DFT results

1. trigonal GaB2N2P (P3m1), cell parameters taken from AlB2N2P: DFT (LDA) hole mass (harmonic mean over directions) 0.378 m_e
2. 2H-ZnSe: DFT-r2SCAN volume 22.6 Å³/atom; vs experiment: volume 22.39 Å³/atom (diffraction)
3. tetragonal Ta2RuPt (I4/mmm): BLYP energy of formation -0.48 eV/atom
4. tetragonal WGeC2 (P-4m2): DFT-r2SCAN energy of formation 0.68 eV/atom